DFT results

| Compound | Symmetry | Case | Method | Result | experiment |
|---|---|---|---|---|---|
| ZrPd₃Cd₂ | P3̄m1 | - | r2SCAN | formation energy per atom -0.53 eV/atom | - |
| Cu₂S | Cmcm | - | r2SCAN | V/N 16.2 A^3/atom | Cu2S (P43212): volume = 15.02 Å³/atom (diffraction) |
| Ba2OTe | P4/nmm | - | DD-r2SCANH with spin-orbit coupling | computed E_g 3.07 eV | optical gap = 3.0 eV (approximate value) |
| Mn₃W₂Br₁₂ | C2/m | - | r2SCAN+U+rVV10 | computed direct band gap 3.30 eV | - |
| Na₂FeCl₂F₄ | C2/m | - | r2SCAN+U | formation energy per atom -2.20 eV/atom | - |
| cubic double perovskite Ba₂FeMoO₆ | - | - | r2SCAN+U | crystal density 6.44 g/cm^3 | - |
| NaAuTe | Pmma | - | rev-vdW-DF2 | magnetic moment 0.00 μB/atom | - |
| ZrAs₂SeS₄ | C2 | non-spin-polarized | vdW-DF-cx | V/N 23.0 A^3/atom | - |